At the PET-MAD-S 1.6 (machine-learned potential) level, Ca2Mg2HfScGe4 (space group Amm2) (+1.6% biaxial strain in the (001) plane) shows a V/N of 21.5 Å3/atom. At the vdW-DF-cx level, hexagonal AgRu3Si2 (space group P6/mmm) shows a formation energy of 0.21 eV atom⁻¹. At the r²SCAN+D3(BJ) level, tetragonal GaN5O14 (space group I-4) (4.5 GPa) shows a V/N of 10.2 Å3/atom. When GaN5O14 (C2) at ambient pressure is measured, the volume is 12.78 Å³/atom (173 K, diffraction). At the DFT-LDA level, orthorhombic ZrTi3S8 (space group C222) (-1.5% biaxial strain in (001), no Poisson relaxation) shows a density of states within about 0.4 eV of the Fermi energy of 0.273 states/eV per atom. At the MS2 level, hexagonal BiSb (space group P6_3mc) shows a formation energy of 0.19 eV atom⁻¹. At the MACE-MPA-0 (machine-learned potential) level, tetragonal CuW (space group P4/mmm) (remark: without LO-TO splitting) shows a highest optical phonon frequency at Γ of 205 cm⁻¹. According to DFT-LDA, CoAl3 (space group Pm-3m) (-1.2% uniaxial strain along [111]) (remark: doubtful) has an average electron speed at the Fermi level of 5.530 10⁵ m/s. At the PW91 level, trigonal Sn2CGe (space group P3m1) (remark: doubtful: it includes the strain energy of another functional's geometry) shows a formation energy of 0.64 eV atom⁻¹. At the DFT (PBE) level, trigonal ScInGa2S6 (space group P-3m1) (remark: without LO-TO splitting) shows a highest optical phonon frequency at Γ of 341 cm⁻¹. According to SevenNet-l3i5 (machine-learned potential), rhombohedral PtIrNiAl (space group R3m) has a V/N of 14.0 Å3/atom. According to r2SCAN meta-GGA, triclinic Hf3ZrTi2N6 (space group P-1) (ε_biax = +0.8% in the (001) plane) has a lattice constant a of 3.177 Å, a lattice parameter b of 5.489 Å, a unit-cell parameter c of 8.292 Å, a mass per unit volume of 10.00 g/cc, a mean distance to the closest neighbouring atom of 2.207 Å and a shortest center-to-vertex distance in the N coordination polyhedron of 2.178 Å. At the r²SCAN0 level, trigonal In3Al3N5P (space group P3m1) (+1.5% biaxial strain in (0001), no Poisson relaxation) shows a theoretical minimum direct band gap of 0.646 eV.